PET-OMAD-S (machine-learned potential) run on MoReS4, isolated sheet, +1.6% in-plane uniaxial strain perpendicular to the shortest lattice vector finished: energy relative to the unstrained cell = 2.033 meV/atom, uniaxial stress, positive in tension = 1.493 N/m
PBE run on Br3InMn in R3m, No. 160 (remark: not the ground state) finished: largest spin moment on one atom = 4.210 μB
PET-MAD-S 1.6 (machine-learned potential) run on ordered Cd0.5Mg0.5S0.5Te0.5 in R3m, No. 160, +3% (10-10) biaxial strain, out-of-plane dimension fixed finished: energy relative to the unstrained cell = 16.17 meV/atom, mean in-plane stress, positive in tension = 2.807 GPa
MACE-MPA-0 (machine-learned potential) run on ordered Zr0.5Ti0.5Ge in Pmmn, No. 59 finished: volume = 17.7 Å³/atom
r²SCAN run on geikielite (MgTiO3) in R-3 finished: bulk modulus = 179 GPa; vs experiment: bulk modulus = 161 GPa (single crystal, high-pressure single-crystal X-ray diffraction)
WC run on ordered Hf0.4Ti0.6N in C2/m, No. 12, (001) in-plane biaxial strain of -1.6% finished: density of states within about 0.2 eV of the Fermi level = 0.392 states/eV per atom, energy relative to the unstrained cell = 9.825 meV/atom, mean in-plane stress, positive in tension = -9.761 GPa
GFN1-xTB (tight binding) run on CoMo2S4 in C2/m, No. 12, (010) in-plane biaxial strain of -0.75% finished: theoretical band gap = 0.00 eV
LDA run on ordered Ga0.625Al0.375N in Cm, No. 8, +2.4% (001) biaxial strain, out-of-plane dimension fixed finished: mean electron mass = 0.20 m_e
SevenNet-l3i5 (machine-learned potential) run on K3NbO9Ta2 in P4/mmm, No. 123 (remark: without LO-TO splitting) finished: top optical phonon = 786 cm-1
PBE run on MgN2Zr in R-3m, No. 166, in the unit cell of CdZrN2 finished: theoretical band gap = 1.20 eV
GFN1-xTB (tight binding) run on ordered Mo0.75W0.25S2 in P-6m2, No. 187 (remark: doubtful: it relaxed to a cell whose proportions differ from the given one's by over 8%) finished: mean electron mass = 0.90 m_e
MACE-MPA-0 (machine-learned potential) run on ordered Sn0.5Ge0.5O2 in P21/c, No. 14, (001) in-plane biaxial strain of +3% finished: volume = 11.5 Å³/atom
PBE+U run on F5NiRb3 in P4/mbm, No. 127 finished: energy of formation = -2.60 eV/atom
r²SCAN run on Cu3Au-type Ni3Pt, under an applied pressure of 8 GPa (remark: doubtful) finished: mean Fermi velocity = 2.679 10⁵ m/s
HSE06@PBE run on ordered Ge0.75Si0.25 in R3m, No. 160 finished: theoretical smallest direct gap = 0.791 eV
PBE run on Al3Ta in I4/mmm, No. 139, in the unit cell of HfAl3 (remark: doubtful) finished: Drude plasma energy (in the basal plane) = 1.978 eV